DFT results

CdFe2O4 (Imma) by MS1 => calculated electronic band gap 0.83 eV [lab value: CdFe2O4 (Fd-3m): band gap 2.3 eV (n-type)]
rhombohedral AlB2LaO6 (R-3) by PBEsol+D3(BJ) => calculated electronic band gap 4.74 eV
triclinic silver(II) hexafluoroantimonate (P-1), -0.8% (001) biaxial strain by HSE06+D3(BJ) => calculated electronic band gap 0.00 eV
Pd3Si4 (R-3m), +2.4% biaxial strain in the (0001) plane by r2SCAN => calculated electronic band gap 0.00 eV
orthorhombic In3ScTa2 (Cmmm) by PBEsol => calculated electronic band gap 0.00 eV
triclinic C16H16N2O4 (P-1) by HISS => calculated electronic band gap 5.21 eV
triclinic C17H15NO4 (P1), 1.5 GPa by LDA => calculated electronic band gap 2.25 eV
orthorhombic Ba3CdGa3Sr3Zn2 (Imm2), cell parameters taken from Ba3Sr3Zn2CdSn3 by HSE06 => calculated electronic band gap 0.00 eV
trigonal Al2MoO6 (P-31m) by PBEsol0 => calculated electronic band gap 3.70 eV
orthorhombic Fe3Ge4TiY2 (C222), cell parameters taken from Y2MnFe3Ge4 by r2SCAN => calculated electronic band gap 0.00 eV
rhombohedral Cl6In2KLa (R3) by B3PW91 => calculated electronic band gap 5.04 eV
monoclinic CdMnTe2 (Cm), -2% (001) biaxial strain by LDA => calculated electronic band gap 1.05 eV [lab value: unstrained CdMnTe2 (alloy, F-43m): band gap 2.2 eV (293 K, optical absorption edge)]
rhombohedral Ag6O6Se (R-3) by HSE06 (remark: doubtful: it relaxed to a cell whose proportions differ from the given one's by over 8%) => calculated electronic band gap 0.93 eV
Cd2NiC10N4O8H14Cl4 (P-1) by PBEsol+DMFT => calculated electronic band gap 2.75 eV
monoclinic Co3O6Rb (C2/m), -2% (010) biaxial strain by PBEsol => calculated electronic band gap 0.00 eV
CaV2O6 (C2/m), -2.4% biaxial strain in the (001) plane by PBEsol => calculated electronic band gap 2.87 eV
tetragonal CuInMn2S4 (I-42m) by HSE06 => calculated electronic band gap 2.39 eV
tetragonal vanadium monoarsenide (I41md) by r2SCAN => calculated electronic band gap 0.00 eV [lab value: VAs (Pnma): band gap 0 eV (metallic, no gap)]
orthorhombic NbSe8W3 (Pmm2) by r2SCAN+D3(BJ) => calculated electronic band gap 0.00 eV
In7Zn5 (Pmm2) by HSE06 => calculated electronic band gap 0.00 eV
RuInF6 (R-3m) by HSE06 (remark: not the ground state) => calculated electronic band gap 0.59 eV
tetragonal CMgNi2Ru (P4/mmm) by PBEsol+DMFT => calculated electronic band gap 0.00 eV
rhombohedral C3Nb5Ti (R3) by HSE06 => calculated electronic band gap 0.00 eV
monoclinic Mg4Pd7PtZr4 (Cm) by HSE06 => calculated electronic band gap 0.00 eV
tetragonal Cu2LiY2 (P4/mbm) by r2SCAN+D3(BJ) => calculated electronic band gap 0.00 eV
cubic zinc diarsenide (Pa-3) by HSE06 => calculated electronic band gap 0.00 eV [lab value: ZnAs2 (monoclinic, P21/c): band gap 1.05 eV (exciton optical spectroscopy)]
orthorhombic Al3Cu4 (Immm) by r2SCAN => calculated electronic band gap 0.00 eV [lab value: Al3Cu4 (monoclinic): band gap 0 eV (metallic, no gap)]
trigonal Hg6SSeTe4 (P3m1) by PBEsol => calculated electronic band gap 0.00 eV
orthorhombic-I zirconium(IV) oxide by HSE06 => calculated electronic band gap 5.40 eV [lab value: ZrO2 (phase not stated): band gap 5.6 eV (nominal reported gap)]
monoclinic C14H24Sn2 (C2/m), cell parameters taken from C14H24Ge2 by LDA => calculated electronic band gap 4.30 eV
trigonal AuPd2Te6 (P-31m), +2.4% (0001) biaxial strain, out-of-plane dimension fixed by HSE06 => calculated electronic band gap 0.00 eV
HfCo4Ge3 (I4/mmm) by HSEsol (remark: doubtful: it relaxed to a cell whose proportions differ from the given one's by over 8%) => calculated electronic band gap 0.00 eV